Computed values

[r²SCAN] tetragonal CdZnS2 [P-4m2] (remark: without LO-TO splitting): highest-frequency Γ mode without LO–TO splitting = 310 1/cm
[PET-OMat-S (machine-learned potential)] orthorhombic KNaCr2F8 [Immm] (remark: without LO-TO splitting): highest-frequency Γ mode without LO–TO splitting = 573 1/cm
[PBE] orthorhombic YCuOS [Pmm2] (remark: without LO-TO splitting): highest-frequency Γ mode without LO–TO splitting = 455 1/cm
[PET-OMat-S (machine-learned potential)] PtPd2NiGe4 [Pm] (remark: without LO-TO splitting): highest-frequency Γ mode without LO–TO splitting = 244 1/cm
[PET-OMAD-S (machine-learned potential)] Zn3Hg3S3TeSe2 [P31m] (remark: without LO-TO splitting): highest-frequency Γ mode without LO–TO splitting = 294 1/cm
[PBEsol] LiNiGa2 [Fm-3m] (remark: without LO-TO splitting): highest-frequency Γ mode without LO–TO splitting = 419 1/cm
[MACE-MPA-0 (machine-learned potential)] tetragonal Ca2BiTaO6 [P4/mmm] (remark: without LO-TO splitting): highest-frequency Γ mode without LO–TO splitting = 790 1/cm
[PBEsol] hexagonal Zn3PbTe4 [P63mc] (remark: without LO-TO splitting): highest-frequency Γ mode without LO–TO splitting = 178 1/cm
[PBEsol] tetragonal TiAl [P4/nmm] (remark: without LO-TO splitting): highest-frequency Γ mode without LO–TO splitting = 280 1/cm
[PET-OMAD-S (machine-learned potential)] trigonal InGaSb2 [P3m1], at 3 GPa (remark: without LO-TO splitting): highest-frequency Γ mode without LO–TO splitting = 214 1/cm
[PET-OMat-S (machine-learned potential)] SrMgAgN [F-43m] (remark: without LO-TO splitting): highest-frequency Γ mode without LO–TO splitting = 183 1/cm
[PBE] ReO3-type WO3, +2% biaxial strain in the (110) plane (remark: without LO-TO splitting): highest-frequency Γ mode without LO–TO splitting = 566 1/cm
[SevenNet-0 (machine-learned potential)] trigonal Zn2SSe [P3m1] (remark: without LO-TO splitting): highest-frequency Γ mode without LO–TO splitting = 261 1/cm
[PBE+D3(BJ)] trigonal ZrSe2 [P-3m1], -3% uniaxial strain along [11-20] (remark: without LO-TO splitting): highest-frequency Γ mode without LO–TO splitting = 255 1/cm
[PBEsol] tetragonal Na4IrO4 [I4/m] (remark: without LO-TO splitting): highest-frequency Γ mode without LO–TO splitting = 706 1/cm
[PBEsol] B20 CoGe [P213] (remark: without LO-TO splitting): highest-frequency Γ mode without LO–TO splitting = 299 1/cm
[PET-OMat-S (machine-learned potential)] orthorhombic Si3Ge5 [Pmm2], +1.5% biaxial strain in the (100) plane, other dimensions held (remark: without LO-TO splitting): highest-frequency Γ mode without LO–TO splitting = 428 1/cm
[PET-OMat-S (machine-learned potential)] tetragonal SnPbGe2 [P-4m2] (remark: without LO-TO splitting): highest-frequency Γ mode without LO–TO splitting = 202 1/cm
[vdW-DF-cx] fluorite TiO2 (remark: without LO-TO splitting): highest-frequency Γ mode without LO–TO splitting = 581 1/cm [measured: TiO2 (rutile, P42/mnm): highest zone-centre phonon 826 cm⁻¹ (Raman-active B2g mode)]
[SevenNet-0 (machine-learned potential)] NaCuSn [P63/mmc] (remark: doubtful: it relaxed to a cell whose proportions differ from the given one's by over 8%; without LO-TO splitting): highest-frequency Γ mode without LO–TO splitting = 256 1/cm
[PBE] YAlO3 [I4/mcm] (remark: without LO-TO splitting): highest-frequency Γ mode without LO–TO splitting = 774 1/cm
[LDA] ferroelectric orthorhombic HfO2 (remark: without LO-TO splitting): highest-frequency Γ mode without LO–TO splitting = 752 1/cm [measured: HfO2 (P21/c): highest zone-centre phonon 773 cm⁻¹ (Raman scattering)]
[PET-OMat-S (machine-learned potential)] orthorhombic LuHf2Zr [Pmm2] (remark: without LO-TO splitting): highest-frequency Γ mode without LO–TO splitting = 153 1/cm
[PET-OMat-S (machine-learned potential)] orthorhombic ZrVN2 [Imm2] (remark: without LO-TO splitting): highest-frequency Γ mode without LO–TO splitting = 621 1/cm